According to HISS, MoNa2O2S2 in C2/c, no. 15 (remark: doubtful: it relaxed to a cell whose proportions differ from the given one's by over 8%) has a volume per atom of 21.4 Å³/atom.
According to PET-OMat-S (machine-learned potential), zinc-blende GaN in F-43m, no. 216 ((110) plane strained biaxially by +3%) has a volume per atom of 12.3 Å³/atom. In the lab, unstrained GaN (P63mc) shows a volume of 11.52 Å³/atom (diffraction).
At the r2SCAN+SOC level, CaAg3Ga2 in Cmmm shows a volume per atom of 19.5 Å³/atom.
According to PBEsol, MgCd2Hg2Te5 in R3m has a volume per atom of 34.1 Å³/atom.
According to r2SCAN, TiNb2Al9 intermetallic in Fmmm, no. 69 (at 2.5 gigapascals) has a volume per atom of 15.4 Å³/atom.
According to MACE-MPA-0 (machine-learned potential), HgMoO4 in C2/c has a volume per atom of 15.0 Å³/atom. Measurements on it find a volume of 13.58 Å³/atom (diffraction).
At the optPBE-vdW level, Rh3Cu6InSn2 in C2/m shows a volume per atom of 14.9 Å³/atom.
According to HISS, CaZnSe2 in R-3m has a volume per atom of 22.2 Å³/atom.
At the MACE-MPA-0 (machine-learned potential) level, CaCo2PSi in Fmm2, no. 42 shows a volume per atom of 14.8 Å³/atom.
At the PET-OMAD-S (machine-learned potential) level, Pd5PtAg2 intermetallic in P2/m, no. 10 shows a volume per atom of 15.0 Å³/atom.
According to SevenNet-l3i5 (machine-learned potential), the zirconium platinum antimonide Zr6PtSb2 in P-62m, no. 189 ((11-20) plane strained biaxially by +3.6%) has a volume per atom of 22.9 Å³/atom.
According to LDA, CN2Nb2W in Pm, no. 6 has a volume per atom of 10.5 Å³/atom.
According to LDA, MgInBi intermetallic in F-43m, no. 216 has a volume per atom of 27.6 Å³/atom.
At the r2SCAN+D3(BJ) level, the silver tantalum oxide AgTaO3 in Pm-3m, no. 221 shows a volume per atom of 12.3 Å³/atom. In experiments on AgTaO3 (R3c), the volume is 12.10 Å³/atom (diffraction).
At the PBEsol level, Al3GaN3P in Amm2, no. 38 (under uniaxial strain of -1.5% in the [010] direction) shows a volume per atom of 12.7 Å³/atom.
According to r2SCAN+rVV10, CaFeOSe in P21 has a volume per atom of 18.5 Å³/atom.
According to HSE06, V2Ir3 intermetallic in Immm, no. 71 (at 12 gigapascals) has a volume per atom of 13.2 Å³/atom.
At the r2SCAN level, the sodium indium tin fluoride NaInSnF6 in P312, no. 149 shows a volume per atom of 18.0 Å³/atom.
According to r2SCAN, the silver platinum antimonide AgPtSb in F-43m, no. 216 has a volume per atom of 21.0 Å³/atom.
At the r2SCAN level, BiIn6P3Sb2 in P3m1, no. 156 shows a volume per atom of 30.8 Å³/atom.
At the MS-PBEl level, PtS in P42/mmc (-4.5% biaxial strain in the (100) plane) shows a volume per atom of 17.6 Å³/atom. Experimentally, unstrained PtS (P42/mmc) has a volume of 18.36 Å³/atom (diffraction).
At the LDA level, the zirconium tin selenide ZrSn2Se6 in C2/m, no. 12 shows a volume per atom of 24.6 Å³/atom.
At the PBEsol level, Ca2LaNbO6 in R3 (+1% biaxial strain in the (0001) plane) shows a volume per atom of 14.3 Å³/atom.
According to rVV10, H2Pb2SOI2 in Cm has a volume per atom of 25.2 Å³/atom.
According to rVV10, F2LaS2Sb in Pmn21, no. 31 has a volume per atom of 19.8 Å³/atom.
At the r2SCAN level, YPt2Zn3 intermetallic in Cmmm, no. 65 shows a volume per atom of 17.0 Å³/atom.
According to PBEsol, ordered Mg0.25Cd0.25Zn0.5Se0.5S0.5 in C2, no. 5 ((001) plane strained biaxially by -1.5%) has a volume per atom of 22.6 Å³/atom.
According to PET-OMAD-S (machine-learned potential), the indium gallium aluminum nitride In3GaAl2N6 in P3m1, no. 156 ((0001) plane strained biaxially by -1.2%) has a volume per atom of 12.9 Å³/atom.
According to r2SCAN+D3(BJ)-ATM, As3Ga3InN in Pm, no. 6 has a volume per atom of 20.5 Å³/atom.
According to r2SCAN, Nb3V2Cr intermetallic in P2/m, no. 10 has a volume per atom of 15.4 Å³/atom.
According to r2SCAN, orthorhombic tridymite (O2Si) in C2221, no. 20 (at 4.5 gigapascals) has a volume per atom of 12.7 Å³/atom. Measurements on O2Si (C2221) at ambient pressure find a volume of 15.08 Å³/atom (diffraction).
At the PET-OMAD-S (machine-learned potential) level, TaRhNi2 intermetallic in P4/mmm, no. 123 shows a volume per atom of 12.7 Å³/atom.